Simulation summary

Task: estimate the r²SCAN+D3(BJ) result for C10H8Br2Cl2N2Pt (P-1) (at 1 GPa).
Answer: lattice constant a 3.789 Å, lattice constant b 8.217 Å, lattice constant c 10.02 Å, density 3.200 g/cm³, mean distance to the nearest neighbour 1.326 Å and shortest distance from C to its first shell of neighbours 1.080 Å

Q: What does MACE-MPA-0 (machine-learned potential) give for trigonal AuAgPd₆In₄ (P3m1)?
A: The lowest optical phonon at the zone centre (negative if imaginary) is 34.25 cm⁻¹.

Task: estimate the PET-OMat-S (machine-learned potential) result for orthorhombic Co₂Pt₆Ni (Fmmm).
Answer: formation energy -0.10 eV/atom

Task: estimate the HSE06 result for monoclinic Ag₂CdSiS₃Te (Pc).
Answer: energy relative to the Cm order -8.493 meV/atom

Task: estimate the PET-MAD-S 1.6+D3(BJ) (machine-learned potential) result for monoclinic C₁₄H₄S₁₂ (P2₁) (uniaxially strained by -2.4% along [100]).
Answer: energy relative to the unstrained cell 0.619 meV/atom and uniaxial stress, positive in tension -0.596 GPa

Task: estimate the r²SCAN result for rock-salt CrC (under biaxial strain of -1% in the (001) plane) (remark: doubtful; without LO-TO splitting).
Answer: highest zone-center phonon 486 cm-1

Q: What does PBEsol give for tetragonal K₂CuAuC₄ (P4/mmm) (in the unit cell of Rb₂CuAuC₄)?
A: The shear modulus (Hill average) is 15.39 GPa, the Young's modulus (Hill average) is 39.04 GPa, the elastic constant C11 is 19.03 GPa, the elastic constant C12 is 3.50 GPa and the elastic constant C13 is -0.62 GPa.

Q: What does PET-OMat-S (machine-learned potential) give for Ti4NiGaN2 (P-6m2) (-1% uniaxial strain along [1-100])?
A: The volume is 12.5 Å³/atom.

Task: estimate the MACE-MPA-0 (machine-learned potential) result for tetragonal Pd₈Cd (I4/mmm).
Answer: elastic constant C44 72.33 GPa, Poisson's ratio (Hill average) 0.350, longitudinal speed of sound in a polycrystal 4.197 km/s, transverse speed of sound in a polycrystal 2.014 km/s and elastic Debye temperature 267.9 K

Q: What does r²SCAN give for rhombohedral Mo₂O₃ (R3̄c) (uniaxially strained by +1% along [112̄0])?
A: The density of states within about 0.2 eV of the Fermi level is 0.143 states/eV per atom, the energy relative to the unstrained cell is 0.938 meV/atom and the uniaxial stress, positive in tension is 3.026 GPa.

Task: estimate the PBEsol result for SrEuAu4Sn4 (P4mm).
Answer: spin polarisation near the Fermi level 54.82 % and largest spin moment on one atom 6.567 μB

Task: estimate the rev-vdW-DF2 result for cubic Ta₆WSi (Pm3̄).
Answer: density of states within about 0.2 eV of the Fermi level 0.787 states/eV per atom

Q: What does PBEsol give for Ta5Sb (P-62m)?
A: The density of states within about 0.2 eV of the Fermi level is 0.921 states/eV per atom and the energy relative to the P2/m structure is 224.7 meV/atom.

Q: What does r²SCAN+rVV10 give for tetragonal InSn₃ (I4̄2d)?
A: The density of states within about 0.2 eV of the Fermi level is 0.403 states/eV per atom.

Q: What does PET-MAD-S 1.6 (machine-learned potential) give for TaV4W5 (P4/mmm) (remark: without LO-TO splitting)?
A: The highest zone-center phonon is 302 cm-1.

Task: estimate the HSE06 result for NpOSe (P4/nmm) (+0.8% uniaxial strain along [100]) (remark: doubtful: the cells may be in different spin or electronic states, so their differences needn't come from the stated change).
Answer: largest spin moment on one atom 3.098 μB

Task: estimate the LDA result for TiMnPtZn (I-4m2).
Answer: density of states within about 0.4 eV of the Fermi level 1.074 states/eV per atom and largest spin moment on one atom 1.313 μB

Task: estimate the PBEsol result for Ni3Cd (I4/mmm) (spins alternating (100) planes).
Answer: density 9.685 g/cm³ and mean distance to the nearest neighbour 2.591 Å

Task: estimate the MS1 result for tetragonal SrAu₂Al₂ (P4/nmm).
Answer: volume 21.2 Å³/atom

Task: estimate the r²SCAN result for cubic CaB₆ (Pm3̄m).
Answer: longitudinal speed of sound in a polycrystal 10.65 km/s, transverse speed of sound in a polycrystal 6.147 km/s and elastic Debye temperature 939.1 K
In experiments on it, the Debye temperature is 700 K (diffraction, x-ray).

Q: What does vdW-DF-C09 give for rhombohedral ordered Mg₀.₆Hg₀.₂Zn₀.₂Te (R3m)?
A: The electron effective mass is 0.10 m_e.

Q: What does HSE06 give for rhombohedral LuZnPO (R3̄m) (uniaxially strained by +2.4% along [0001])?
A: The lattice constant a is 3.827 Å, the lattice constant c is 30.74 Å, the density is 7.341 g/cm³, the mean distance to the nearest neighbour is 2.295 Å, the shortest distance from O to its first shell of neighbours is 2.240 Å and the longest distance from O to its first shell of neighbours is 2.278 Å.

Q: What does r²SCAN give for layered perovskite Sr2MoO4 (I4/mmm) (+1% uniaxial strain along [001])?
A: The density of states within about 0.2 eV of the Fermi level is 0.316 states/eV per atom, the energy relative to the unstrained cell is 0.842 meV/atom and the uniaxial stress, positive in tension is 2.009 GPa.

Task: estimate the SevenNet-0 (machine-learned potential) result for tetragonal Cs₃TeO₄F (I4/mcm).
Answer: elastic constant C44 12.91 GPa, Poisson's ratio (Hill average) 0.269, longitudinal speed of sound in a polycrystal 2.658 km/s, transverse speed of sound in a polycrystal 1.493 km/s and elastic Debye temperature 168.4 K

Task: estimate the PET-MAD-S 1.6 (machine-learned potential) result for Pb2BiSbTe5 (P1).
Answer: volume 36.5 Å³/atom

Task: estimate the PBEsol+D4 result for monoclinic CmS₂ (P2₁/m) (+1.6% uniaxial deformation along [001], cell otherwise fixed).
Answer: magnetic moment 0.00 μB/atom

Q: What does PET-OMAD-S (machine-learned potential) give for Ta2Zr2S6TeSe (Cm) (remark: without LO-TO splitting)?
A: The highest zone-center phonon is 340 cm-1.

Q: What does LDA give for GeBr4 (I-42m) (at 6 GPa)?
A: The volume is 24.3 Å³/atom.
Experimentally, GeBr4 (P21/c) at ambient pressure has a volume of 34.68 Å³/atom (93 K, diffraction).

Task: estimate the r²SCAN result for rhombohedral Zr₂WTi₂C₅ (R3m) (R3m-ordered, unlike-pair fraction 25%).
Answer: volume 11.3 Å³/atom

Task: estimate the optB88-vdW result for tetragonal CrAl₃ (I4/mmm) (remark: not the ground state).
Answer: density of states within about 0.2 eV of the Fermi level 0.484 states/eV per atom, spin polarisation near the Fermi level 17.07 % and largest spin moment on one atom 2.116 μB

Task: estimate the PBEsol result for tetragonal U₂BiN₂ (I4/mmm) (under biaxial strain of +0.8% in the (001) plane).
Answer: lattice constant a 3.884 Å, lattice constant c 12.22 Å, density 12.85 g/cm³, mean distance to the nearest neighbour 2.463 Å, shortest distance from N to its first shell of neighbours 2.237 Å and longest distance from N to its first shell of neighbours 2.237 Å
Measurements on unstrained U2BiN2 ((Na,Bi)2O2Cl type, I4/mmm) find a = 3.929, c = 12.548 Å.

Task: estimate the r²SCAN result for orthorhombic-I HfO₂ (shear strain of +3% between the [001] and [010] directions).
Answer: mean distance to the nearest neighbour 2.064 Å, shortest distance from Hf to its first shell of neighbours 2.023 Å and longest distance from Hf to its first shell of neighbours 2.217 Å